{"compound": "RaCu₂Cl₆", "space_group": "Immm, #71", "method": "DFT (r2SCAN)", "remark": "doubtful: it relaxed to a cell whose proportions differ from the given one's by over 8%; without LO-TO splitting", "highest Γ-point phonon frequency [1/cm]": 365}
{"compound": "Mg₂ZnN₂", "space_group": "I4/mmm, #139", "system": "-2% uniaxial strain along [100]", "method": "PET-OMAD-S (machine-learned potential)", "energy relative to the unstrained structure [meV/atom]": 3.185, "uniaxial tensile stress (negative in compression) [GPa]": -4.476}
{"compound": "Al2NP", "space_group": "Pmc21", "method": "DFT (r2SCAN)", "hole effective mass (harmonic mean over directions) [mₑ]": 0.449}
{"compound": "La2Ni8PtSi", "space_group": "Immm", "method": "HISS", "computed bandgap energy [eV]": 0.0}
{"compound": "Mg₂Zn₂STe₃", "space_group": "Pmm2, #25", "system": "+2% uniaxial strain along [100]", "method": "DFT (r2SCAN)", "atomic volume [Å³ per atom]": 29}
{"compound": "PdSe2", "space_group": "Pa-3", "method": "SevenNet-l3i5 (machine-learned potential)", "atomic volume [Å³ per atom]": 21, "experiment": "PdSe2 (Pbca): volume = 21.20 Å³/atom (diffraction)"}
{"compound": "CdSiSb2", "space_group": "I-42d", "method": "DFT-PBEsol", "C33 [GPa]": 68.59, "C44 [GPa]": 32.55, "Poisson's ratio (Voigt–Reuss–Hill average)": 0.296, "isotropic aggregate VP [km/s]": 3.958, "transverse wave speed cT in a polycrystalline solid [km/s]": 2.131, "Debye temperature derived from elastic moduli [K]": 228.3}
{"compound": "Hf₃Ir₆Zn₂Ga", "space_group": "Immm, #71", "method": "DFT-PBEsol", "atomic volume [Å³ per atom]": 15}
{"compound": "rhombohedral potassium metaniobate", "space_group": "R3m, #160", "system": "+3% shear strain between [11-20] and [1-100]", "method": "DFT (r2SCAN)", "remark": "without LO-TO splitting", "highest Γ-point phonon frequency [1/cm]": 595, "experiment": "unstrained KNbO3 (R3m): highest zone-centre phonon = 600 cm⁻¹ (A1(TO) frequency)"}
{"compound": "orthorhombic lanthanum scandium oxide", "space_group": "Pnma, #62", "system": "+1.2% uniaxial strain along [010]", "method": "PET-MAD-S 1.6 (machine-learned potential)", "energy relative to the unstrained structure [meV/atom]": 1.067, "uniaxial tensile stress (negative in compression) [GPa]": 2.180}
{"compound": "MgCd4O5", "space_group": "I4/m", "system": "+2% biaxial strain in the (100) plane", "method": "DFT-PBEsol", "atomic volume [Å³ per atom]": 13}
{"compound": "sulfur(VI) oxide (SO₃)", "space_group": "P2₁/c, #14", "system": "+1.5% biaxial strain in the (001) plane", "method": "SevenNet-l3i5+D3(BJ) (machine-learned potential)", "remark": "without LO-TO splitting", "highest Γ-point phonon frequency [1/cm]": 1430}
{"compound": "Sn₃TeSe₅", "space_group": "R3, #146", "system": "-0.75% biaxial strain in the (0001) plane", "method": "r2SCAN+rVV10+SOC", "computed bandgap energy [eV]": 0.5}
{"compound": "epsilon-Ag3Sn", "space_group": "Pmmn", "system": "+0.75% uniaxial strain along [010]", "method": "DFT (r2SCAN)", "lowest Γ-point phonon frequency excluding acoustic modes (imaginary reported as negative) [1/cm]": 61.60}
{"compound": "Sc₄S", "space_group": "R3̄m, #166", "method": "LDA (VWN)", "computed bandgap energy [eV]": 0.0}
{"compound": "Mg₃Hf₂TiIr₃Al₃", "space_group": "Imm2, #44", "system": "-0.75% biaxial strain in the (001) plane", "method": "DFT (r2SCAN)", "energy relative to the unstrained structure [meV/atom]": 0.964, "mean biaxial stress (tension positive) [GPa]": -1.297}
{"compound": "MnCoNiIn", "space_group": "F-43m", "method": "DFT-PBEsol", "density of states N(E) averaged over approximately EF ± 0.2 eV [states/eV per atom]": 0.447, "average Fermi velocity [10⁵ m/s]": 4.620, "spin polarization near the Fermi level [%]": 2.95, "Hill-averaged shear modulus GH [GPa]": 70.29, "VRH-averaged elastic modulus E [GPa]": 184.9, "C11 [GPa]": 216.6}
{"compound": "ordered SrTe₀.₂Se₀.₈", "space_group": "I4/mmm, #139", "system": "at 1 GPa", "method": "revTPSS", "atomic volume [Å³ per atom]": 32}
{"compound": "Pt₂B", "space_group": "P6₃/mmc, #194", "method": "OFR2", "atomic volume [Å³ per atom]": 13}
{"compound": "Zr₅W", "space_group": "C2/m, #12", "method": "DFT (r2SCAN)", "density of states N(E) averaged over approximately EF ± 0.2 eV [states/eV per atom]": 1.244}
{"compound": "Pb2Fe2OS2F2", "space_group": "I4/mmm", "system": "-2% biaxial strain in the (001) plane", "method": "HISS", "largest on-site spin moment [μ_B]": 3.470, "energy relative to the unstrained structure [meV/atom]": 8.512, "mean biaxial stress (tension positive) [GPa]": -4.183}
{"compound": "CuAgB₂S₄", "space_group": "I4̄, #82", "system": "+2.4% biaxial strain in the (100) plane", "method": "hybrid DFT (HSE06)", "remark": "without LO-TO splitting", "highest Γ-point phonon frequency [1/cm]": 663}
{"compound": "BaIr₂BAs", "space_group": "I4mm, #107", "method": "optB86b-vdW", "ΔEf [eV per atom]": -0.6}
{"compound": "LiLa₂AuO₂Te₂", "space_group": "P4̄m2, #115", "system": "+0.75% biaxial strain in the (001) plane", "method": "HISS", "computed smallest direct gap [eV]": 2.523, "energy relative to the unstrained structure [meV/atom]": 0.969, "mean biaxial stress (tension positive) [GPa]": 0.945}